DFT results

Task: estimate the PBEsol result for Ti5Ru (Cmmm) (+3% uniaxial strain along [100]).
Answer: atomic volume 16.0 Å³ per atom

Task: estimate the r2SCAN+SOC result for BaZnO2 (P3121) (-3.6% uniaxial strain along [0001]).
Answer: atomic volume 16.6 Å³ per atom
Experimentally, unstrained BaZnO2 (P3121) has a volume of 16.84 Å³/atom (diffraction).

Q: What does PBEsol give for orthorhombic TlAgTe (Cmcm)?
A: The atomic volume is 26.5 Å³ per atom.
Experimentally, TlAgTe (Pnma) has a volume of 27.44 Å³/atom (diffraction).

Q: What does GFN1-xTB (tight binding) give for wurtzite beryllium telluride (P = 4 GPa)?
A: The atomic volume is 20.5 Å³ per atom.

Task: estimate the HSEsol result for MoRuRhPt (Pmmm).
Answer: atomic volume 13.8 Å³ per atom

Q: What does PBEsol give for trigonal In$_{3}$P$_{2}$As (P-3m1) (+1% strain applied along the [0001] axis)?
A: The atomic volume is 21.1 Å³ per atom.

Q: What does AM05 give for hexagonal Co$_{5}$Mg (P-62m)?
A: The atomic volume is 11.2 Å³ per atom.

Q: What does r2SCAN give for orthorhombic Pd$_{2}$Co$_{3}$La (Cmmm) (-3% strain applied along the [010] axis)?
A: The atomic volume is 16.2 Å³ per atom.

Q: What does PBEsol give for orthorhombic SnAg$_{2}$Te$_{3}$ (Imm2)?
A: The atomic volume is 32.4 Å³ per atom.

Q: What does r2SCAN give for monoclinic lithium stannate (C2/c)?
A: The atomic volume is 11.7 Å³ per atom.

Task: estimate the HSE06 result for WC-type zirconium monotelluride (-0.75% strain applied along the [11-20] axis).
Answer: atomic volume 23.7 Å³ per atom
When unstrained ZrTe (P-6m2) is measured, the volume is 23.68 Å³/atom (diffraction).

Task: estimate the HSE06+D3(BJ) result for YFBr2 (Immm).
Answer: atomic volume 27.6 Å³ per atom

Task: estimate the PET-OMAD-S (machine-learned potential) result for Ga2AlP2As (I-4m2).
Answer: atomic volume 21.1 Å³ per atom

Task: estimate the r2SCAN result for Rb2VMnF6 (Fm-3m).
Answer: atomic volume 14.8 Å³ per atom

Task: estimate the PET-MAD-S 1.6 (machine-learned potential) result for tetragonal Ru$_{2}$ZrSb (P4/mmm).
Answer: atomic volume 16.8 Å³ per atom

Q: What does r2SCAN give for cubic indium (Pm-3n)?
A: The atomic volume is 27.0 Å³ per atom.
When In (I4/mmm) is measured, the volume is 26.14 Å³/atom (diffraction).

Task: estimate the PBEsol result for trigonal CuYSe$_{2}$ (P3m1).
Answer: atomic volume 22.3 Å³ per atom

Q: What does rev-vdW-DF2 give for tetragonal germanium disulfide (I-42d) ((110)-plane biaxial strain: +1.2%) (remark: doubtful: it relaxed to a cell whose proportions differ from the given one's by over 8%)?
A: The atomic volume is 23.7 Å³ per atom.
When unstrained GeS2 (I-42d) is measured, the volume is 22.88 Å³/atom (diffraction).

Task: estimate the HSE06 result for D023 InPd$_{3}$ (+1% strain applied along the [001] axis).
Answer: atomic volume 16.0 Å³ per atom

Q: What does TM give for trigonal Y$_{2}$BaS$_{3}$ (P-3m1)?
A: The atomic volume is 23.8 Å³ per atom.

Q: What does SevenNet-l3i5 (machine-learned potential) give for monoclinic BiMn$_{2}$S (C2/m)?
A: The atomic volume is 17.9 Å³ per atom.

Q: What does r2SCAN give for tetragonal Zn$_{2}$Cu$_{4}$Y (I4/mmm)?
A: The atomic volume is 14.4 Å³ per atom.

Task: estimate the PBEsol result for HfTi3Si2C6 (P3m1).
Answer: atomic volume 12.4 Å³ per atom

Task: estimate the MACE-MPA-0 (machine-learned potential) result for CaCuCN (P4/nmm).
Answer: atomic volume 11.9 Å³ per atom

Task: estimate the r2SCAN result for orthorhombic WTiHf (Imma).
Answer: atomic volume 18.3 Å³ per atom

Q: What does r2SCAN give for TiNb2Al2 (P4/mbm)?
A: The atomic volume is 17.0 Å³ per atom.

Task: estimate the SG4 result for Pd5Ge7 (I4mm).
Answer: atomic volume 17.0 Å³ per atom

Task: estimate the optB88-vdW result for CaInSiH (P3m1).
Answer: atomic volume 19.9 Å³ per atom

Q: What does PBEsol give for cubic PtOs$_{4}$Hf (F-43m)?
A: The atomic volume is 15.8 Å³ per atom.

Task: estimate the HSE06+D3(BJ) result for triclinic AuPSe$_{2}$ (P1).
Answer: atomic volume 22.2 Å³ per atom

Task: estimate the HSE06 result for hexagonal Zr$_{2}$S (P6$_{3}$/mmc).
Answer: atomic volume 20.1 Å³ per atom

Task: estimate the vdW-DF2 result for orthorhombic TaNa$_{3}$S$_{2}$Se$_{2}$ (Fmm2).
Answer: atomic volume 26.5 Å³ per atom